DFT results

HSE06 predicts that Mg3CdSe4 (No. 65) has a formation energy of -1.19 eV/atom.
r2SCAN gives MgCdHg2Te4 (P-42m) a formation energy of -0.50 eV/atom.
HSE06+D3(BJ) predicts that Re2MoS3Se2Te (No. 8) has a formation energy of -0.51 eV/atom.
mBEEF predicts that La3ScO (No. 221) has a formation energy of -1.24 eV/atom.
RPA@r²SCAN predicts that KH2N (No. 11) has a formation energy of -0.36 eV/atom. As measured, it has a formation enthalpy of -129 kJ/mol (298 K).
optB88-vdW predicts that InGaAlBAsN3 (P1) (remark: doubtful: it includes the strain energy of another functional's geometry) has a formation energy of -0.43 eV/atom.
MACE-MPA-0 (machine-learned potential) gives TlCdInI3Br3 (No. 1) a formation energy of -0.88 eV/atom.
r²SCAN+D3(BJ) gives HgAt2 (No. 137) a formation energy of -0.48 eV/atom.
r2SCAN gives Al5B2P2Sb5 (No. 160) a formation energy of 0.03 eV/atom.
r2SCAN gives Rb2HfClBr5 (No. 107) a formation energy of -2.04 eV/atom.
r2SCAN gives Sc2Zn3Al (No. 8) a formation energy of -0.45 eV/atom.
r²SCAN+D3(BJ) predicts that La4SeS3At4 (No. 8) has a formation energy of -2.24 eV/atom.
HSE06 predicts that cubic Na3SbSe4 has a formation energy of -0.83 eV/atom.
r²SCAN+SOC predicts that V2MoCu (No. 123) has a formation energy of 0.05 eV/atom.
PET-OMAD-S (machine-learned potential) predicts that WRu2Ga (No. 225) has a formation energy of -0.15 eV/atom.
AM05 gives CaCdSe2 (No. 166) a formation energy of -1.28 eV/atom.